First-principles data

Within r²SCAN, PdPtGa<sub>2</sub> (space group P2<sub>1</sub>) is found to have an average volume per atom of 14.8 A^3/atom.

ordered SnSe<sub>0.75</sub>S<sub>0.25</sub> (space group Pmn2<sub>1</sub>) was studied in r²SCAN+rVV10, where its average volume per atom equals 27.0 A^3/atom.

Within r²SCAN, YSc2ZnN (space group P4/mmm) is found to have an average volume per atom of 18.5 A^3/atom.

C11H11NO4 (space group P-1) was studied in r²SCAN+rVV10, where its average volume per atom equals 8.4 A^3/atom.

Within r²SCAN, Ca3UNp2N6 (space group C2/m) is found to have an average volume per atom of 15.3 A^3/atom.

C<sub>4</sub>N<sub>2</sub>S<sub>2</sub>BrCl (space group Pnma) was studied in r²SCAN+rVV10, where its average volume per atom equals 18.0 A^3/atom. Experimentally, it has a volume of 18.59 Å³/atom (100 K, diffraction).

PuSb (space group Fm-3m) was studied in r²SCAN+rVV10, where its average volume per atom equals 31.6 A^3/atom. As measured, PuSb (Fm-3m) has a volume of 30.39 Å³/atom (diffraction).

Within r²SCAN, Au8InSb2 (space group P-1) is found to have an average volume per atom of 20.9 A^3/atom.

Within r²SCAN, Hf<sub>6</sub>PdAs<sub>2</sub> (space group P-62m) is found to have an average volume per atom of 19.4 A^3/atom.

V<sub>2</sub>IrB<sub>2</sub> (space group Pnnm) was studied in r²SCAN, where its average volume per atom equals 10.1 A^3/atom.

Ru<sub>2</sub>ZnSi (space group Cmcm) was studied in r²SCAN, where its average volume per atom equals 13.4 A^3/atom.

Within r²SCAN, Sr<sub>2</sub>YPdO<sub>6</sub> (space group P2<sub>1</sub>/c) is found to have an average volume per atom of 13.7 A^3/atom.

Mg<sub>6</sub>PdZn<sub>5</sub> (space group P2/m) was studied in r²SCAN, where its average volume per atom equals 17.0 A^3/atom.

CrV<sub>3</sub>(PO<sub>4</sub>)<sub>6</sub> (space group R3) was studied in r²SCAN+U, where its average volume per atom equals 12.6 A^3/atom.

Within r²SCAN+rVV10, C<sub>7</sub>H<sub>7</sub>NO<sub>6</sub>Zn (space group C2/c) is found to have an average volume per atom of 9.1 A^3/atom. Experimentally, it has a volume of 9.58 Å³/atom (296 K, diffraction).

Within r²SCAN, Sc<sub>4</sub>GaTe (space group Pnma) is found to have an average volume per atom of 22.3 A^3/atom.